Simulation summary

Crystal, Space group, System, Functional, Result, experiment
MnO6Pb2W, "R-3m, rhombohedral", -, PBE+U, length of lattice vector a 5.766 Å; c 14.60 Å, -
CSi, "P3m1, trigonal", +2% uniaxial strain along [0001], DFT (PBEsol), length of lattice vector a 3.075 Å; c 12.85 Å; density 3.163 g cm⁻³; average nearest-neighbour interatomic distance 1.891 Å; shortest C–neighbor distance in the first coordination shell 1.890 Å; largest C–ligand distance in the first coordination shell 1.923 Å, "unstrained CSi (2H, P63mc): density 3.214 g/cm³"
YScAlN3, Imm2, -, r2SCAN meta-GGA, length of lattice vector a 3.152 Å; b-axis lattice constant 4.659 Å; c 9.499 Å; density 4.830 g cm⁻³; average nearest-neighbour interatomic distance 2.157 Å; shortest Sc–neighbor distance in the first coordination shell 2.151 Å, -
ISe8V2, "I422, tetragonal", -1.5% uniaxial strain along [110], DFT (PBE), length of lattice vector a 9.730 Å; c 12.54 Å; density 4.815 g cm⁻³; average nearest-neighbour interatomic distance 2.481 Å; shortest Se–neighbor distance in the first coordination shell 2.361 Å; largest Se–ligand distance in the first coordination shell 2.637 Å, -
Ni4PdPr3Si, "Imma, orthorhombic", -, DFT (PBE), length of lattice vector a 7.269 Å; b-axis lattice constant 12.53 Å; c 7.332 Å, -
NiAs-type MoN, P63/mmc, +1% biaxial strain in the (0001) plane, DFT (PBEsol), length of lattice vector a 2.861 Å; c 5.607 Å; density 9.188 g cm⁻³; average nearest-neighbour interatomic distance 2.166 Å; shortest Mo–neighbor distance in the first coordination shell 2.166 Å; largest Mo–ligand distance in the first coordination shell 2.166 Å, unstrained MoN (hexagonal): density 9.18 g/cm³ (theoretical density)
LaZn2, "Imma, orthorhombic", -, r2SCAN meta-GGA, length of lattice vector a 4.674 Å; b-axis lattice constant 7.622 Å; c 7.432 Å; density 6.765 g cm⁻³; average nearest-neighbour interatomic distance 2.794 Å, "a = 4.677, b = 7.615, c = 7.749 Å (diffraction, on the paper's own axes)"
ordered Cd0.5Zn0.5Te, "P3m1, trigonal", -, DFT (PBE), length of lattice vector a 4.496 Å; c 7.435 Å; density 5.524 g cm⁻³; average nearest-neighbour interatomic distance 2.722 Å; shortest Cd–neighbor distance in the first coordination shell 2.814 Å; largest Cd–ligand distance in the first coordination shell 2.845 Å, -
ordered In0.5Ga1.5O3, "Cm, monoclinic", +2.4% uniaxial strain along [001], DFT (PBE), length of lattice vector a 12.66 Å; b-axis lattice constant 3.174 Å; c 6.154 Å; density 5.806 g cm⁻³; average nearest-neighbour interatomic distance 1.918 Å; shortest O–neighbor distance in the first coordination shell 1.856 Å, -
GeSiCSn, Pmm2, -, DFT (PBE), length of lattice vector a 3.271 Å; b-axis lattice constant 4.008 Å; c 5.635 Å; density 5.203 g cm⁻³; average nearest-neighbour interatomic distance 2.135 Å, -
MgS3SeZn3, "R3m, rhombohedral", -, DFT (PBE), length of lattice vector a 3.946 Å; c 38.69 Å; density 3.778 g cm⁻³; average nearest-neighbour interatomic distance 2.387 Å, -
InGa5As5Sb, P3m1, +1.2% biaxial strain in the (0001) plane, r2SCAN meta-GGA, length of lattice vector a 4.151 Å; c 20.28 Å; density 5.266 g cm⁻³; average nearest-neighbour interatomic distance 2.497 Å; shortest In–neighbor distance in the first coordination shell 2.592 Å; largest In–ligand distance in the first coordination shell 2.650 Å, -
MoNiP2, P-3m1, -0.8% biaxial strain in the (0001) plane, DFT (PBEsol), length of lattice vector a 3.283 Å; c 5.570 Å; density 6.917 g cm⁻³; average nearest-neighbour interatomic distance 2.305 Å; shortest Ni–neighbor distance in the first coordination shell 2.253 Å; largest Ni–ligand distance in the first coordination shell 2.253 Å, -
AlInN5Sc3, "R3m, rhombohedral", -, DFT (PBE), length of lattice vector a 3.175 Å; c 38.46 Å; density 5.143 g cm⁻³; average nearest-neighbour interatomic distance 2.217 Å, -
W3MoS6Se2, Imm2, +1% biaxial strain in the (010) plane, PBE+D3(BJ), length of lattice vector a 3.216 Å; b-axis lattice constant 24.58 Å; c 5.563 Å; density 7.534 g cm⁻³; average nearest-neighbour interatomic distance 2.432 Å; shortest S–neighbor distance in the first coordination shell 2.406 Å, -
AgCl4In, "C2/m, monoclinic", -1.5% biaxial strain in the (100) plane, PBE+D3(BJ), length of lattice vector a 11.96 Å; b-axis lattice constant 3.762 Å; c 6.712 Å; density 4.097 g cm⁻³; average nearest-neighbour interatomic distance 2.556 Å; shortest In–neighbor distance in the first coordination shell 2.473 Å, -